Task: estimate the GLLB-SC result for a sheet of tungsten disulfide (P6_3/mmc) (2-layer slab).
Answer: calculated energy band gap 2.01 eV
In experiments on WS2 (P63/mmc), the optical gap is 1.98 eV (nanostructure, 1 layer, room-temperature photoluminescence).

Task: estimate the DFT-LDA result for the (110) surface of 3C-SiC (F-43m) (15.5 Å film, hydrogen-capped).
Answer: calculated energy band gap 1.71 eV
When bulk SiC (3C, F-43m) is measured, the band gap is 2.4 eV (300 K).

Task: estimate the HSE06@PBE result for a sheet of α-GeSe (Pnma) (4 layers).
Answer: calculated energy band gap 1.30 eV
When GeSe (Pnma) is measured, the band gap is 1.26 eV (nanostructure, 4 layers, diffuse reflectance).

Task: estimate the PBE0@PBE result for the (010) surface of In3Al2GaP3As3 (Cm) (12.3 Å film).
Answer: calculated energy band gap 2.42 eV